DFT results

## Au3Cu3Ga2 (Fmmm)
hybrid DFT (HSE06) results
remark: doubtful: it relaxed to a cell whose proportions differ from the given one's by over 8%
formation energy: -0.12 eV per atom

## B2Ga2InP5 (R3m), under 1.5 GPa pressure
DFT (r2SCAN) results
volume: 17.5 Å³ per atom

## Se2Ti (P63mc), +1.6% (0001) biaxial strain
OFR2 results
density of states within about 0.2 eV of the Fermi level: 0.285 states/eV per atom

## As2CaMgNa2 (P-4m2)
PET-OMat-S (machine-learned potential) results
bulk modulus: 27 GPa

## OSSb (I4/mmm), uniaxial [110] strain of +2%
DFT (LDA) results
theoretical band gap: 0.00 eV

## SeTe3Zn4 (I-42m)
DFT-PBEsol results
elastic Debye temperature: 234.8 K

## Bi2O2Se (I4/mmm), -1% uniaxial strain along [100]
PET-OMat-S (machine-learned potential) results
volume: 19.0 Å³ per atom
expt.: unstrained Bi2O2Se (I4/mmm): volume 18.49 Å³/atom (diffraction)

## CoIr2Si6 (P-3m1)
DFT (r2SCAN) results
volume: 14.3 Å³ per atom